Calculated properties

formula; symmetry; system; functional; remark; result; measured
cubic strontium fluoride; -; -0.8% (001) biaxial strain; PBEsol; -; volume 15.8 Å³/atom; unstrained SrF2 (Fm-3m): volume 16.26 Å³/atom (diffraction)
AuCu3-type YPd3; -; -; LDA; -; "elastic constant C44 85.32 GPa; ν_VRH 0.321; polycrystalline longitudinal elastic wave velocity v_l 4.890 km s⁻¹; speed of sound (shear waves, polycrystal) 2.511 km s⁻¹; Θ_D (elastic) 331.0 K"; Debye temperature 312 K (polycrystal, calorimetric, low-temperature specific heat)
magnesium germanium nitride; R3m, rhombohedral; (0001) biaxial strain, ε_∥ = +1.5%, ε_⊥ = 0; PBEsol; -; average distance from each atom to its closest neighbor 1.890 Å; -
wurtzite cadmium telluride; -; -; PW91; doubtful: it includes the strain energy of another functional's geometry; energy relative to zinc blende 4.09 meV atom⁻¹; -
cubic antiperovskite Na3OCl; -; -; PBEsol; -; lowest Γ-point phonon frequency excluding acoustic modes (imaginary reported as negative) 72.62 cm⁻¹; -
K2Te; Fm-3m; +2% biaxial strain in the (001) plane; LDA; -; calculated minimum vertical band gap 1.999 eV; -
NaCl-type calcium selenide; -; uniaxial [001] strain of +2%; MACE-MPA-0+D3(BJ) (machine-learned potential); -; "total energy per atom referenced to zero strain 3.423 meV atom⁻¹; applied uniaxial stress (σ > 0 for tension) 2.061 GPa"; -
alpha-alane (aluminum hydride); -; -; LDA; -; "G_H 49.99 GPa; modulus of elasticity (Hill average) 107.5 GPa; elastic constant C11 95.09 GPa; elastic constant C12 -6.22 GPa; elastic constant C13 21.87 GPa"; -